When TiSnS3Se (P3m1, #156) is calculated with r²SCAN+D3(BJ), the lattice constant a is 3.589 Å and the lattice constant c is 11.77 Å.
When Ge substituting for Sn in SnSb2Se2Te2 (R-3m) (1 in 4) is calculated with DFT-r2SCAN, the lattice constant a is 4.236 Å, the lattice constant c is 38.29 Å, the mean distance from the doped site to its 6 nearest neighbours is 2.858 Å and the change in volume per atom is -1.060 %.
When O substituting for N (4-fold site) in AlBN2 (Cm) (1 in 16) is calculated with rev-vdW-DF2, the lattice constant a is 5.686 Å, the lattice constant b is 2.715 Å, the lattice constant c is 4.888 Å, the mean distance from the doped site to its nearest neighbour is 1.572 Å and the change in volume per atom is -0.103 %.
We ran DFT-PBE on Ag2CO3 (P21/m) and found that its lattice constant a is 3.351 Å, its lattice constant b is 9.747 Å, its lattice constant c is 5.061 Å, its density is 5.595 g/cm³, its mean distance to the nearest neighbour is 1.604 Å and its β of the conventional cell is 98.00 °. Experimentally, it has a = 4.852, b = 9.549, c = 3.254 Å (295 K, synchrotron X-ray powder diffraction, on the paper's own axes) and a density of 6.08 g/cm³ (298 K).
When an antimony substitutional on tin (site 8 of 10) in Sn5Ge (P1, #1) (site fraction 1/20) is calculated with DFT-PBEsol, the lattice constant a is 4.536 Å, the lattice constant b is 7.895 Å, the lattice constant c is 12.00 Å, the mean distance from the doped site to its 4 nearest neighbours is 2.878 Å and the change in volume per atom is 0.890 %.
We ran DFT-PBE on In3GaAlN5 (R3m, #160) and found that its lattice constant a is 3.405 Å and its lattice constant c is 42.13 Å.
We ran DFT-PBE on Ge5Si9 (C2) and found that its lattice constant a is 12.46 Å, its lattice constant b is 5.571 Å, its lattice constant c is 8.809 Å and its β of the conventional cell is 98.13 °.
We ran DFT-PBEsol on ScAl7N8 (Cm) and found that its lattice constant a is 9.999 Å, its lattice constant b is 6.346 Å, its lattice constant c is 5.491 Å and its β of the conventional cell is 90.06 °.
We ran DFT-PBE on MnFeTe2 (P-3m1, #164) and found that its lattice constant a is 4.146 Å, its lattice constant c is 5.327 Å, its density is 7.662 g/cm³, its mean distance to the nearest neighbour is 2.669 Å and its shortest distance between two atoms is 2.664 Å.
When a magnesium substitutional on sodium in NaBaSrO6Cl (F-43m, #216) (site fraction 1/4) is calculated with DFT-PBEsol, the lattice constant a is 7.878 Å, the mean distance from the doped site to its 6 nearest neighbours is 2.123 Å and the change in volume per atom is -0.605 %.
When SrSnS3 (Pnma, #62) is calculated with DFT-PBEsol, the lattice constant a is 8.124 Å, the lattice constant b is 3.871 Å, the lattice constant c is 14.11 Å, the density is 4.528 g/cm³, the mean distance to the nearest neighbour is 2.630 Å and the shortest distance between two atoms is 2.459 Å.
We ran DFT (LDA) on an oxygen substitutional on nitrogen (site 3 of 16) in ordered Si2.25Ge0.75N4 (P1, #1) (site fraction 1/16) and found that its lattice constant a is 5.671 Å, its lattice constant b is 7.872 Å, its lattice constant c is 7.949 Å, its mean distance from the doped site to its 3 nearest neighbours is 1.816 Å and its change in volume per atom is 1.297 %.